| crystal | symmetry | system | theory | result | expt. |
|---|---|---|---|---|---|
| CdK₂Br₂Cl₂ | C2/m | - | DFT-HSE06 | lattice parameter a 14.69 Å; lattice constant b 4.185 Å; c-axis length 8.301 Å; calculated density 3.183 g/cm3; mean distance to the closest neighbouring atom 2.841 Å; conventional-cell β 120.5 degrees | - |
| Ca2PdNiZn | Imm2 | -1.5% biaxial strain in the (001) plane | DFT-r2SCAN | lattice parameter a 4.120 Å; lattice constant b 8.610 Å; c-axis length 5.574 Å; calculated density 5.218 g/cm3; mean distance to the closest neighbouring atom 2.669 Å; distance from palladium to the closest atom in its first coordination shell 2.596 Å | - |
| Al₂CaO₄ | P2₁/m | +0.8% (001) biaxial strain | DFT-HSE06 | lattice parameter a 5.593 Å; lattice constant b 3.797 Å; c-axis length 7.021 Å; calculated density 3.593 g/cm3; mean distance to the closest neighbouring atom 1.949 Å; distance from oxygen to the closest atom in its first coordination shell 1.875 Å | Al2CaO4 (P21/m): a = 5.556, b = 3.763, c = 7.056 Å (on the paper's own axes); unstrained Al2CaO4 (P21/c): density 2.98 g/cm³ (printed as relative density) |
| La₂Ca₃ | R3̄m | at a pressure of 8 GPa | DFT-r2SCAN | lattice parameter a 3.526 Å; c-axis length 43.55 Å; calculated density 4.229 g/cm3; mean distance to the closest neighbouring atom 3.472 Å; distance from calcium to the closest atom in its first coordination shell 3.526 Å; maximum first-shell Ca–neighbour separation r_max 3.585 Å | - |
| L10 CdPd | - | - | DFT-r2SCAN | lattice parameter a 3.037 Å; c-axis length 3.663 Å; calculated density 10.75 g/cm3; mean distance to the closest neighbouring atom 2.823 Å | a = 3.028, c = 3.631 Å (diffraction) |
| CuAg₂PS₄ | I4̄ | - | DFT-r2SCAN | lattice parameter a 5.645 Å; c-axis length 10.01 Å; calculated density 4.568 g/cm3; mean distance to the closest neighbouring atom 2.222 Å | - |
| Al3PAs2 | I-4m2 | +1% biaxial strain in the (001) plane | DFT-r2SCAN | lattice parameter a 4.006 Å; c-axis length 16.64 Å; calculated density 3.254 g/cm3; mean distance to the closest neighbouring atom 2.428 Å; distance from arsenic to the closest atom in its first coordination shell 2.454 Å; maximum first-shell As–neighbour separation r_max 2.455 Å | - |
| Ta₆O | C2/m | at a pressure of 5 GPa | DFT-r2SCAN | lattice parameter a 4.845 Å; lattice constant b 9.568 Å; c-axis length 4.838 Å; calculated density 16.40 g/cm3; mean distance to the closest neighbouring atom 2.159 Å; distance from oxygen to the closest atom in its first coordination shell 2.046 Å | - |
| Sr₂Ge | Fm3̄m | - | DFT-r2SCAN | lattice parameter a 7.646 Å; calculated density 3.683 g/cm3; mean distance to the closest neighbouring atom 3.311 Å | - |
| LaO | Fm3̄m | - | DFT-PBEsol | lattice parameter a 5.091 Å; calculated density 7.796 g/cm3; mean distance to the closest neighbouring atom 2.546 Å; average distance d_avg from O to the 6 nearest atoms 2.546 Å | a = 5.144 Å (rock salt, phase prepared at high pressure) |
| Al₃Cu₂CoCa₃Sr₃ | Cm | at a pressure of 2 GPa | DFT-r2SCAN | lattice parameter a 7.362 Å; lattice constant b 12.66 Å; c-axis length 7.771 Å; calculated density 3.134 g/cm3; mean distance to the closest neighbouring atom 2.768 Å; distance from strontium to the closest atom in its first coordination shell 3.215 Å | - |
| ordered TlI₀.₅Cl₀.₅ | Amm2 | +0.5% (001) biaxial strain | rVV10 | lattice parameter a 5.066 Å; lattice constant b 4.562 Å; c-axis length 12.49 Å; calculated density 6.573 g/cm3; mean distance to the closest neighbouring atom 3.160 Å; distance from thallium to the closest atom in its first coordination shell 3.008 Å | - |
| AlInSc₂N₄ | P4mm | - | DFT-r2SCAN | lattice parameter a 3.172 Å; c-axis length 8.840 Å; calculated density 5.372 g/cm3; mean distance to the closest neighbouring atom 2.128 Å | - |
| ordered AuBr₀.₅I₀.₅ | P4̄2₁m | at a pressure of 1 GPa | r2SCAN+D3(BJ) | lattice parameter a 4.184 Å; c-axis length 13.02 Å; calculated density 8.749 g/cm3; mean distance to the closest neighbouring atom 2.518 Å; distance from gold to the closest atom in its first coordination shell 2.487 Å; maximum first-shell Au–neighbour separation r_max 2.613 Å | - |
| ordered ZnS₀.₅Se₀.₅ | P4̄m2 | - | DFT-HSE06 | lattice parameter a 3.935 Å; c-axis length 11.11 Å; calculated density 4.666 g/cm3; mean distance to the closest neighbouring atom 2.399 Å; distance from sulfur to the closest atom in its first coordination shell 2.367 Å; maximum first-shell S–neighbour separation r_max 2.368 Å | - |
| AlWO₄ | Cmmm | - | DFT-r2SCAN | lattice parameter a 6.333 Å; lattice constant b 6.635 Å; c-axis length 2.827 Å; calculated density 7.682 g/cm3; mean distance to the closest neighbouring atom 1.896 Å; distance from aluminum to the closest atom in its first coordination shell 1.894 Å | AlWO4 (C2/m): density 7.69 g/cm³ (single crystal) |